Task: estimate the hybrid DFT (HSE06) result for a neutral N vacancy (next to 3 Ta and 3 W) in Ta2WN3 [P-6m2] (24-atom cell).
Answer: density of states within about 0.4 eV of the Fermi level 0.158 states/eV per atom

Q: What does optB88-vdW give for a neutral Te vacancy (next to 3 Hf) in a sheet of Hf2NbTe6 (27-atom cell)?
A: The work function is 4.86 eV.

Task: estimate the PET-OMat-S (machine-learned potential) result for La3Fe2N3P2 [I4/mmm].
Answer: volume 15.4 Å³ per atom

Task: estimate the DFT-PBEsol result for lanthanum-site gadolinium (GdLa) (site 1 of 2) in alpha-La2W2O9 (1 in 4).
Answer: net spin moment of the cell 7 μB and largest spin moment on one atom 6.828 μB

Q: What does DFT (LDA) give for tantalum-site iridium (IrTa) in B-ditantalum pentoxide (1 in 8)?
A: The theoretical gap between filled and empty levels is 0.061 eV.

Task: estimate the AM05 result for Cu2HgSiSeSTe2 [Cm].
Answer: formation energy -0.14 eV per atom

Q: What does PET-MAD-S 1.6 (machine-learned potential) give for intermetallic YIn2Sc3Pd6 [Immm]?
A: The bulk modulus is 102 GPa.

Task: estimate the DFT-PBEsol result for a neutral Pd-on-In antisite in Pd5InGe [P4/mmm] (28-atom cell).
Answer: density of states within about 0.4 eV of the Fermi level 0.503 states/eV per atom

Task: estimate the DFT (r2SCAN) result for zirconium-site vanadium in ferroelectric orthorhombic zirconium(IV) oxide (1 in 16) (remark: doubtful).
Answer: theoretical widest gap near the Fermi level 1.451 eV
Experimentally, undoped ZrO2 (phase not stated) has a band gap of 5.8 eV (indirect).

Q: What does hybrid DFT (HSE06) give for bromine-site oxygen (OBr) in bromargyrite (silver monobromide) (1 in 16) (remark: doubtful: the run may have ended in a false, metastable or unconverged electronic or spin state)?
A: The theoretical widest gap near the Fermi level is 1.450 eV and the theoretical gap between filled and empty levels is 0.000 eV.
Experimentally, undoped AgBr (Fm-3m) has a band gap of 2.5 eV (powder, UV-vis diffuse reflectance).

Q: What does DFT (r2SCAN) give for neutral antisite silicon on the germanium sublattice (SiGe) (site 1 of 7) in SnGe7Si4 [Pm] (24-atom cell, from the pure elements)?
A: The formation energy is 0.07 eV.

Q: What does PET-OMat-S (machine-learned potential) give for an intermetallic Sc8Hf2Zr(110) slab [P-1] (8.6 Å film)?
A: The surface energy is 1.34 J/m².